First-principles data

When Cd4SnSe5 [I4/mmm] is calculated with TM, the volume is 23.2 Å³ per atom.

When Hg2Cd3S4Se [R3m] is calculated with TPSSh, the calculated smallest direct gap is 0.629 eV.

When WVS3Se [P3m1] is calculated with HSEsol, the net moment is 0.17 μB per atom.

When Cu2InAlS4 [I-42m] (-4.5% uniaxial strain along [001]) is calculated with HSE06, the lowest optical phonon at the zone centre (negative if imaginary) is 73.48 cm⁻¹.

We ran r2SCAN on CsLaS2O8 [P-3m1] and found that its lowest optical phonon at the zone centre (negative if imaginary) is -45.69 cm⁻¹, its mean electronic relative permittivity is 2.333, its long-wavelength refractive index (mean over directions) is 1.527 and its birefringence (extraordinary less ordinary index) is -0.020.

We ran PBEsol on NbPd2P2 [P-3m1] and found that its lowest optical phonon at the zone centre (negative if imaginary) is 120.3 cm⁻¹.

We ran WC on Mg2GaSn [I4/mmm] (on the lattice of Mg2AlSn) and found that its density of states within about 0.2 eV of the Fermi level is 0.412 states/eV per atom and its mean Fermi velocity is 12.57 10⁵ m/s.

When Ni6Ga4AlIn [I4/mmm] is calculated with HSE06, the volume is 12.5 Å³ per atom.

We ran LDA on O [Cmme] and found that its volume is 10.5 Å³ per atom.

When rhombohedral perovskite KNbO3 is calculated with r2SCAN, the energy of formation is -2.83 eV per atom. In the lab, KNbO3 (orthorhombic perovskite, Amm2) shows a formation enthalpy of -1336 kJ/mol (powder, 298 K, oxide melt solution calorimetry with thermochemical cycle).

We ran PBEsol on MgPtRhIn [F-43m] and found that its volume is 15.9 Å³ per atom.

We ran r2SCAN on Ta4CN3 [P2/m] and found that its resistivity at 300 K is 26.1 μΩ cm.

When TaRuIrAl [Pmmm] is calculated with rMS-RPBEl, the density of states within about 0.2 eV of the Fermi level is 0.464 states/eV per atom and the mean Fermi velocity is 4.963 10⁵ m/s.

When Cu2CdSiS2Te2 [Fmm2] is calculated with HSE06, the calculated band gap is 1.19 eV.

We ran SevenNet-0 (machine-learned potential) on Ag2Pd2Ni [P2/m] and found that its bulk modulus is 128 GPa.

We ran r2SCAN on Ba4SnP [P4/mmm] and found that its density is 4.473 g/cm³, its mean distance to the nearest neighbour is 3.426 Å, its lattice constant a is 5.683 Å, its lattice constant c is 8.036 Å and its mean distance from the Ba site to its 10 nearest neighbours is 3.804 Å.

We ran r2SCAN on MgAgAl4 [C2/m] and found that its volume is 17.1 Å³ per atom.

We ran r2SCAN on KCu4S3 [P4/mmm] (remark: doubtful) and found that its resistivity from phonons at 300 K (in the basal plane) is 55.75 μΩ cm, its resistivity from phonons at 300 K (along c) is 312.3 μΩ cm, its electron-phonon coupling constant λ is 0.269 and its electrons' mean free path at 300 K is 4.009 nm. Measurements on it find a resistivity of 120 μΩ cm (single crystal, in the basal plane, 295 K, dc four-probe) and a resistivity of 244 μΩ cm (polycrystal, 298 K, conductivity, pressed pellet).

When ordered Ga0.875Al0.125S [P3m1] (uniaxial [11-20] strain of +1%) is calculated with r2SCAN+D3(BJ), the calculated smallest direct gap is 2.144 eV.

We ran LDA on ordered Ta0.25Nb0.75Mo [Pmmm] (uniaxial [010] strain of +0.8%) and found that its calculated band gap is 0.00 eV.

We ran vdW-DF3-opt2 on CdCu4S4Se [R3m] (remark: doubtful: it includes the strain energy of another functional's geometry) and found that its energy of formation is -0.27 eV per atom.

When Ni3C [R-3c] is calculated with r2SCAN, the density of states within about 0.4 eV of the Fermi level is 0.581 states/eV per atom.

When CaIn2Ga2 [P-3m1] is calculated with OFR2, the volume is 24.6 Å³ per atom.

We ran r2SCAN on Rb2CrBr4 [I4/mmm] (fixed Rb2CrCl4 cell) and found that its net moment is 0.57 μB per atom.

We ran LDA on Co2TiSi2 [I4/mmm] and found that its density of states within about 0.2 eV of the Fermi level is 0.532 states/eV per atom.

When Hf3SnH [Pm-3m] is calculated with BEEF-vdW, the energy of formation is -0.25 eV per atom.

When MnCo [Pmma] (4 GPa) is calculated with HSE06, the calculated band gap is 0.00 eV.

When 4H hexagonal Ag (biaxial ε∥ = -1%, (0001) plane) is calculated with GFN1-xTB (tight binding), the energy relative to the unstrained cell is 1.609 meV/atom and the mean in-plane stress, positive in tension is -1.413 GPa.

When PtRhCuAl3 [Pmm2] (fixed PtAgCuAl3 cell) is calculated with HSE06, the calculated band gap is 0.00 eV.

We ran PBEsol on Zr2AuAg [P4mm] and found that its density of states within about 0.2 eV of the Fermi level is 0.546 states/eV per atom, its mean Fermi velocity is 4.820 10⁵ m/s, its shear modulus (Hill average) is 58.95 GPa, its Young's modulus (Hill average) is 154.2 GPa, its elastic constant C11 is 179.5 GPa and its elastic constant C12 is 112.3 GPa.

When CaPdNiP2 [I-4m2] is calculated with r2SCAN, the lowest optical phonon at the zone centre (negative if imaginary) is 103.8 cm⁻¹.

When Cd3Zn2Se3STe [Cm] is calculated with HSE12s, the calculated band gap is 1.38 eV.